DFT results

| Formula | Symmetry | Case | Method | Remark | Result | observed |
|---|---|---|---|---|---|---|
| FeGe | Pm$\bar{3}$m | - | PBEsol | - | polycrystalline longitudinal sound velocity 5.665 km s⁻¹; transverse elastic wave velocity in the polycrystal 2.559 km s⁻¹; Θ$_{D}$ (elastic) 378.0 K | FeGe (cubic B20, P213): Debye temperature 390 K (single crystal, calorimetric, low-temperature specific heat) |
| Cu$_{2}$NiBa(11$\bar{2}$0) slab | R3m | 8.3 Å film | HSE06 | - | E$_{vac}$ − E$_{F}$ 2.61 eV | - |
| AlGa$_{5}$N$_{5}$P | Cm | C on the N site (site 4 of 5), 20% C | HSE06 | - | calculated energy separation between the highest filled and lowest empty states 0.000 eV | - |
| Ti4O7 | P-1 | Nb substituting for Ti (site 4 of 4), 1 in 16 | PBEsol | - | DOS within ~0.4 eV of E$_{F}$ 0.548 states/eV per atom; DOS spin polarization near E$_{F}$ 7.85 %; total magnetic moment per cell 1.429 μB; maximum spin magnetic moment on a single atom 0.247 μB | - |
| Pd$_{2}$Te$_{2}$SeS | P2$_{1}$ | neutral antisite S on the Te sublattice (site 1 of 2), 24-atom cell, from the pure elements | rev-vdW-DF2 | doubtful: it includes the strain energy of another functional's geometry | E$_{f}$ -0.51 eV | - |
| BiBaBO$_{4}$ | C2/m | - | r²SCAN+D3(BJ)-ATM | - | m$_{e}$* 0.77 m_e | - |
| LaAuO3 | P21/m | neutral La-on-Au antisite, 30-atom cell, from the pure elements | MACE-MPA-0 (machine-learned potential) | - | E$_{f}$ -6.57 eV | - |
| Ba3SbO6 | R-3 | neutral O vacancy, 30-atom cell | PBEsol | - | DOS within ~0.4 eV of E$_{F}$ 0.588 states/eV per atom | - |
| ZnCuHf$_{4}$(1 0 1) slab | P4/mcc | 7.9 Å film | r²SCAN | - | surface formation energy 1.89 J/m^2 | - |
| InNi$_{2}$Mg | P6$_{3}$/mmc | - | r²SCAN | - | calculated band gap 0.00 eV | - |
| InCu$_{2}$Gd | - | film, in (110) orientation,, about 9 Å thick, with Hf for the outermost Gd | PBEsol | - | DOS within ~0.2 eV of E$_{F}$ 0.639 states/eV per atom; DOS spin polarization near E$_{F}$ -1.84 %; maximum spin magnetic moment on a single atom 6.996 μB | - |
| MnBa$_{2}$S$_{3}$ | Pnma | neutral H interstitial, 48-atom cell, from the pure elements | mBEEF | not the ground state; doubtful: it includes the strain energy of another functional's geometry | E$_{f}$ 1.89 eV | - |
| Cu5Al2 | R-3m | - | MACE-MPA-0 (machine-learned potential) | - | B$_{0}$ 115 GPa | - |
| NbCs$_{2}$ClI$_{5}$ | I4mm | Te on the Cl site, 1 in 4 | r²SCAN | - | cell parameter a 8.254 Å; lattice parameter c 11.39 Å; average distance from the impurity site to its closest neighbour 2.539 Å; change in average atomic volume 0.736 % | - |
| Al$_{4}$GaAg$_{3}$Ba$_{2}$ | C222 | La on the Ba site, 1 in 6 | r²SCAN+D3(BJ) | - | DOS within ~0.4 eV of E$_{F}$ 0.511 states/eV per atom | - |
| CoRh2Se3S | R-3m | - | PBEsol | - | calculated band gap 0.00 eV | - |
| FeSrO$_{6}$I | P312 | - | mTASK | not the ground state | calculated max. energy gap near E$_{F}$ 2.563 eV; calculated energy separation between the highest filled and lowest empty states 2.563 eV | - |
| PbO | P6$_{3}$mc | freestanding sheet, 2 layers | vdW-DF-cx | doubtful | CBM depth below vacuum 2.32 eV | - |
| Co$_{9}$MnV$_{2}$ | P4/mmm | - | PBEsol | - | DOS within ~0.4 eV of E$_{F}$ 1.192 states/eV per atom; DOS spin polarization near E$_{F}$ 22.65 %; modulus of rigidity (Hill average) 168.4 GPa; E$_{Hill}$ 417.7 GPa; C11 419.5 GPa; C12 189.2 GPa | - |
| Ru$_{5}$TaTi$_{4}$(1 1 0) slab | P4/mmm | 8.7 Å film | HSE06 | doubtful: it includes the strain energy of another functional's geometry | surface formation energy 2.83 J/m^2 | - |
| GaNi$_{14}$V | P4/mmm | - | r²SCAN | doubtful | DOS within ~0.4 eV of E$_{F}$ 0.995 states/eV per atom; DOS spin polarization near E$_{F}$ -64.13 %; maximum spin magnetic moment on a single atom 0.957 μB | - |
| GaNiTi$_{4}$N$_{2}$(11$\bar{2}$0) slab | P$\bar{6}$m2 | 4.4 Å film | HSE06 | - | calculated band gap 0.00 eV | - |
| GaNb$_{2}$C MAX phase(11$\bar{2}$0) slab | P6$_{3}$/mmc | 4.7 Å film | HSE06 | doubtful: it includes the strain energy of another functional's geometry | surface formation energy 2.56 J/m^2 | - |
| W$_{2}$Ta$_{2}$O$_{11}$ | R$\bar{3}$m | freestanding sheet, 1 layer | PBEsol | - | CBM depth below vacuum 5.92 eV | - |